{"compound": "ordered W0.5Mo0.5S2", "space_group": "P-6m2", "system": "at 6 GPa", "method": "PBE+D3(BJ)", "lowest Γ-point phonon frequency excluding acoustic modes (imaginary reported as negative) [1/cm]": 49.18, "mean high-frequency relative permittivity": 13.44, "static refractive index n(0) averaged over directions": 3.667}
{"compound": "3R-MoSe2", "system": "-3% biaxial strain in the (0001) plane, other dimensions held", "method": "HSE06@PBE", "theoretical Eg (direct) [eV]": 2.087, "expt.": "unstrained MoSe2 (P63/mmc): smallest direct gap 1.42 eV (bulk)"}
{"compound": "ordered NiGe0.25Si0.75", "space_group": "Pm", "method": "PET-OMat-S (machine-learned potential)", "remark": "without LO-TO splitting", "highest-frequency Γ mode without LO–TO splitting [1/cm]": 392}
{"compound": "Mo3NbC2N2", "space_group": "Pm", "system": "-0.8% biaxial strain in the (010) plane", "method": "LDA", "V/N [Å^3/atom]": 10.0}
{"compound": "altaite (PbTe)", "method": "GW (G0W0@PBE)", "theoretical Eg (direct) [eV]": 0.949, "expt.": "smallest direct gap 0.32 eV (rocksalt, 300 K)"}
{"compound": "bcc Mo", "method": "PBEsol", "V/N [Å^3/atom]": 15.3, "expt.": "volume 15.59 Å³/atom (diffraction)"}
{"compound": "Ti2N2FBr", "system": "2D sheet, +0.5% biaxial strain in its plane", "method": "PBEsol", "remark": "without LO-TO splitting", "highest-frequency Γ mode without LO–TO splitting [1/cm]": 633}
{"compound": "ScLuSi2O7", "space_group": "C2", "method": "optB88-vdW", "hole effective mass mh* harmonically averaged over directions [mₑ]": 2.646}